At the DD-RSH-CAM level, vacancy-ordered double perovskite Rb2PtCl6 in Fm-3m (+1% biaxial strain in the (001) plane, other dimensions held) shows a calculated electronic band gap of 5.03 eV.

At the DFT (LDA) level, C$_{28}$H$_{14}$S$_{2}$ in P$\bar{1}$ shows a calculated electronic band gap of 1.37 eV.

According to HISS, ordered V$_{3}$Sn$_{0.5}$Ge$_{0.5}$ in Pm$\bar{3}$ has a calculated electronic band gap of 0.00 eV.

According to hybrid DFT (HSE06), Cs2Rb2Mg4Sb3As in I4mm (on the lattice of Cs2K2Mg4Sb3As) has a calculated electronic band gap of 1.66 eV.

According to DFT (PBEsol), ordered Mg$_{0.5}$Hg$_{0.5}$Se in P1 has a calculated electronic band gap of 0.57 eV.

At the hybrid DFT (HSE06) level, Pt$_{3}$Co$_{2}$ in Cmmm shows a calculated electronic band gap of 0.00 eV.

At the hybrid DFT (HSE06) level, InSe in I4/mmm shows a calculated electronic band gap of 0.00 eV. When InSe (ε and β) is measured, the band gap is 1.25 eV (298 K, direct, approximate).

According to TASK, Mg$_{3}$SnSe$_{2}$Te$_{2}$ in R3m (under biaxial strain of +2.4% in the (11$\bar{2}$0) plane, other dimensions fixed) has a calculated electronic band gap of 1.67 eV.

At the hybrid DFT (HSE06) level, CoI$_{3}$ in C2/m (-1.6% uniaxial strain parallel to [010]) shows a calculated electronic band gap of 1.52 eV.

According to DFT (r2SCAN), C$_{9}$H$_{9}$ClO$_{3}$ in P2$_{1}$ (under 1 GPa pressure) has a calculated electronic band gap of 3.29 eV.

According to hybrid DFT (HSE06), InAl$_{3}$N$_{2}$P$_{2}$ in P3m1 has a calculated electronic band gap of 0.00 eV.

At the SOGGA level, Ca$_{3}$SiO in Imma (+0.5% uniaxial strain parallel to [010]) shows a calculated electronic band gap of 0.00 eV. In experiments on unstrained Ca3SiO (Imma), the band gap is 0.87 eV (powder, diffuse reflectance).